alpha-Gd2S3: theory against experiment

Néel temperature. Calculations give 11 K with r²SCAN. In the lab it is 9.9 K.